We ran r2SCAN on Y2MgHfO6 (yttrium magnesium hafnium oxide) (space group P2_1/c) and found that its K0 is 162 GPa.

When Li2SiS3 (space group Cmc2_1) is calculated with r2SCAN, the K0 is 40 GPa.

We ran PBEsol on Mo3O3N (space group P6_3/m) and found that its K0 is 189 GPa.

We ran r2SCAN on Tl2MgNiAl14F48 (space group R3m) and found that its K0 is 76 GPa.

When gallium(II) selenide (GaSe) (space group C2/m) is calculated with r2SCAN+rVV10, the K0 is 29 GPa. When GaSe (P-6m2) is measured, the bulk modulus is 28.6 GPa (the Reuss average, which is a lower bound, from measured elastic constants).

We ran PBEsol on yttrium antimonide (YSb) (space group Cmcm) and found that its K0 is 65 GPa. In experiments on YSb (NaCl type, Fm-3m), the bulk modulus is 66 GPa.

When YCu2O4 (yttrium copper oxide) (space group C2/c) is calculated with r2SCAN+U, the K0 is 173 GPa.

When Mg3BiN (magnesium bismuth nitride) (space group P6_3/mmc) is calculated with r2SCAN, the K0 is 70 GPa.